Computed values

Crystal; Space group; System; Method; Remark; Result; experiment
Ti₂TaNbCo₁₂; I4/mmm; -; PW91; doubtful: it includes the strain energy of another functional's geometry; energy of mixing from TiTaCo6 and TiNbCo6 in the P4/mmm structure 0.095 meV/atom; -
Au₃Ag; R3̄m; V_Au× defect (site 4 of 4), 32-atom supercell, Au-rich conditions; DFT (r2SCAN); -; defect formation energy 0.30 eV; -
Ca₃PI₃; I4₁32; -; DFT (PBEsol); -; energy of formation -1.67 eV/atom; -
HfPtS₂Se₂; Pm; -; DFT (LDA); doubtful: it includes the strain energy of another functional's geometry; energy of formation -0.91 eV/atom; -
Sc2InAlO6; R3; neutral Sc vacancy (site 2 of 2), 40-atom cell; BLYP; -; "net spin moment of the cell 3 μB; largest spin moment on one atom 0.530 μB"; -
Pb₂SeTe; C2/m; (100) slab, 7.2 Å slab; DFT (PBEsol); -; surface energy 0.45 J/m2; -
Li₂AgSn₂; -; (001) slab, thickness: approx. 10 Å, indexing: ordered cell; DFT (LDA); doubtful; density of states within about 0.2 eV of the Fermi level 0.512 states/eV per atom; -
niobium nitride; I4₁md; -; HSE06@PBE; -; calculated band gap 0.86 eV; NbN (Fm-3m): band gap 0 eV (a metal, no gap)